L12 AgPt3 (Pm-3m, No. 221) by r2SCAN → lattice parameter a 3.9686 Å [experimental value: a = 3.89 Å (L1_2)]
wurtzite AlN doped with 16.7% B on the cation sites, (0001) film at +3% biaxial strain, one quasi-random Al40B8N48 cell by r2SCAN (remark: not checked against measurements) → lattice parameter a 3.112 Å, c-axis lattice parameter 4.767 Å
zinc blende GaN doped with 50% Lu on the cation sites, stress-free, one quasi-random Ga24Lu24N48 cell by PBEsol (remark: not checked against measurements) → lattice parameter a 4.789 Å
B2 ScRu (Pm-3m) by PBEsol → lattice parameter a 3.1671 Å [experimental value: a = 3.203 Å (diffraction)]
wurtzite GaN with Zn on 25% of the cation sites and Ti on 25% of the cation sites, stress-free, one quasi-random Ga24Zn12Ti12N48 cell by LDA (remark: not checked against measurements) → lattice parameter a 3.192 Å, c-axis lattice parameter 5.139 Å
polar orthorhombic (Pca21) ZrO2 with Pr on 6.25% of the cation sites and compensating vacancies on 1.56% of the O sites, stress-free, one quasi-random Zr30Pr2O63 cell by LDA (remark: not checked against measurements) → lattice parameter a 5.236 Å, b lattice parameter 5.040 Å, c-axis lattice parameter 5.071 Å
zinc blende GaN with La on 4.17% of the cation sites, stress-free, one quasi-random Ga46La2N48 cell by r2SCAN (remark: not checked against measurements) → lattice parameter a 4.543 Å
Y,Si-codoped polar orthorhombic (Pca2_1) HfO2 with Y on 12.5% and Si on 6.25% of the cation sites and compensating vacancies on 3.12% of the O sites, stress-free, one quasi-random Hf26Y4Si2O62 cell by LDA (remark: not checked against measurements; the polar phase is strongly distorted) → lattice parameter a 5.189 Å, b lattice parameter 5.014 Å, c-axis lattice parameter 5.045 Å
wurtzite Al0.67Sc0.33N with Ga on 8.33% of the cation sites, (0001) film at +1% biaxial strain, one quasi-random Al28Sc16Ga4N48 cell by r2SCAN (remark: not checked against measurements) → lattice parameter a 3.301 Å, c-axis lattice parameter 4.975 Å
rutile TiO2 with 2 Ti replaced by In and 2 interstitial lithium in a supercell of 8 formula units, lowest arrangement found, stress-free, space group C2, the ideal rutile cell's axes a ≤ b by LDA (remark: not checked against measurements) → lattice parameter a 4.749 Å, b-axis lattice constant 4.800 Å, c-axis lattice constant 2.974 Å, volume per f.u. 33.84 Å³, maximum lattice angle deviation from 90° 3.0 °
CrB-type ZrAl (Cmcm), axes a < c < b by RPBE → lattice parameter a 3.388 Å, b lattice parameter 11.001 Å, c-axis lattice parameter 4.319 Å [experimental value: a = 3.359, b = 10.887, c = 4.274 Å (polycrystal, X-ray powder films, on the paper's own axes)]
zinc blende Al0.67Sc0.33N co-doped with 4.17% Ca and 4.17% Si on the cation sites, stress-free, one quasi-random Al28Sc16Si2Ca2N48 cell by r2SCAN+rVV10 (remark: not checked against measurements) → lattice parameter a 4.555 Å